crystal, space group, case, method, result, observed
triclinic Tl3TaSe6 (thallium tantalum selenide), #1, -, DFT-r2SCAN, E_f -0.5 eV atom⁻¹, -
hexagonal CaGeSi3, #186, -, DFT-r2SCAN, net magnetization 0.0 Bohr magnetons per atom, -
Sc3SnN, Pm-3m, -, DFT-r2SCAN, E_f -1.3 eV atom⁻¹, -
NaH4BO4, I41/a, -, DFT-HSE06, calculated Eg (direct) 7.60 eV, -
Sr2PbO4-type Mn2GeO4, -, -, "PBEsol+DMFT at 600 K, paramagnetic", "maximum DMFT instantaneous local moment √⟨m_z²⟩ 4.86 μ_B; largest long-time local moment (z component, paramagnetic DMFT) 4.8 μ_B; PM-phase electronic gap within DMFT 3.3 eV", -
orthorhombic Ba2AuAs (barium gold arsenide), #31, -, DFT-r2SCAN, crystallographic density Dx 6.79 g cm⁻³; decomposition energy ΔEd (compound minus competing phases) 55 meV per atom; E_coh 3.70 eV atom⁻¹, -
hexagonal Ba2Mn2CuP3 (barium manganese copper phosphide), #194, -, DFT-r2SCAN, largest site-resolved magnetic moment 3.90 μ_B; volume magnetization μ0M 0.00 T; spin polarization ratio at the Fermi energy (absolute value) 0.0 %; magnetic energy difference ΔE = E_other − EFM (lowest-energy other order) -324 meV per magnetic atom, -
orthorhombic Tl3TcO5 (thallium technetium oxide), #51, -, DFT-r2SCAN, crystallographic density Dx 7.59 g cm⁻³; decomposition energy ΔEd (compound minus competing phases) 19 meV per atom; E_coh 4.14 eV atom⁻¹, -
BaSnF6, R-3, -, DFT-r2SCAN, shear modulus G 26 GPa; E 65 GPa, -
rhombohedral Li3BeBrF4, #160, -, DFT-r2SCAN, V/N 14 Å³/atom, -
hexagonal ZnMoN2 (zinc molybdenum nitride), #194, -, DFT-r2SCAN, V/N 10 Å³/atom, -
La3Pt3Bi4, I-43d, -, DFT-r2SCAN, net magnetization 0.0 Bohr magnetons per atom, -
β-LiGaO2, -, -, DFT-PBE, V/N 11 Å³/atom, volume = 10.75 Å³/atom (diffraction)
hexagonal Ti4SnB4S, #187, -, DFT-PBE, net magnetization 0.0 Bohr magnetons per atom, -
triclinic Li2Co2O5 (lithium cobalt oxide), #2, -, r2SCAN+U, V/N 9 Å³/atom, -
monoclinic Zn2Fe3MoO8 (zinc iron molybdenum oxide), #8, -, DFT-HSE06, largest site-resolved magnetic moment 4.01 μ_B; volume magnetization μ0M 0.00 T, -
ScMg3, Pm-3m, -, DFT (LDA), E_f 0.0 eV atom⁻¹, -
monoclinic InTaS3I, #3, spin polarisation off, r2SCAN+rVV10, E_f -0.8 eV atom⁻¹, -
tetragonal Ti-V compound TiV12, #87, -, DFT-PBE, V/N 14 Å³/atom, -
orthorhombic Zr2Pt2AlSb (zirconium platinum aluminum antimonide), #31, -, DFT-HSE06, calculated Eg (direct) 1.28 eV, -
cubic CsNa2As (cesium sodium arsenide), #225, -, DFT-r2SCAN, crystallographic density Dx 3.68 g cm⁻³; decomposition energy ΔEd (compound minus competing phases) 98 meV per atom; E_coh 1.84 eV atom⁻¹, -
monoclinic SrFeScO4 (strontium iron scandium oxide), #11, -, r2SCAN+U+rVV10, net magnetization 0.0 Bohr magnetons per atom, -
triclinic NiMo2S4 (nickel molybdenum sulfide), #2, -, DFT-r2SCAN, E_f -0.8 eV atom⁻¹, -
tetragonal ZnIn2Se4 (zinc indium selenide), #111, -, DFT-HSE06, calculated energy gap 1.9 eV, "ZnIn2Se4 (defect chalcopyrite, I-4): band gap = 1.82 eV (298 K)"
CsK2Au3Bi2, R-3m, -, r2SCAN+rVV10, V/N 32 Å³/atom, -
CaZrSi, P4/nmm, -, DFT-r2SCAN, V/N 25 Å³/atom, -
monoclinic Hg2OBr, #15, -, r2SCAN+D4, calculated energy gap 1.8 eV, -
tetragonal (NH4)2(Br2)Br2, #139, -, r2SCAN+rVV10, V/N 17 Å³/atom, -
CoF3, C2/c, transition: Néel, "PBE force theorem, mean field", Néel temperature in the mean-field approximation (force theorem) 246 K, -
monoclinic La2Lu4O9 (lanthanum lutetium oxide), #12, -, DFT-PBE, net magnetization 0.0 Bohr magnetons per atom, -
Mn4AsCl5, C2/m, -, r2SCAN+U+rVV10, largest site-resolved magnetic moment 4.49 μ_B; volume magnetization μ0M 0.00 T; magnetic energy difference ΔE = E_other − EFM (lowest-energy other order) -66 meV per magnetic atom, -
triclinic Pr2Mo4O15 (praseodymium molybdenum oxide), #2, -, r2SCAN+rVV10, crystallographic density Dx 4.69 g cm⁻³; decomposition energy ΔEd (compound minus competing phases) 18 meV per atom, -